compound & symmetry & method & volume per atom [Å^3/atom] & measured \\
\hline
O9SeThV2 & Pbcm & r²SCAN & 13.7 & volume 13.62 Å³/atom (100 K, diffraction) \\
HfSiTc & P-62m & LDA & 15.1 & - \\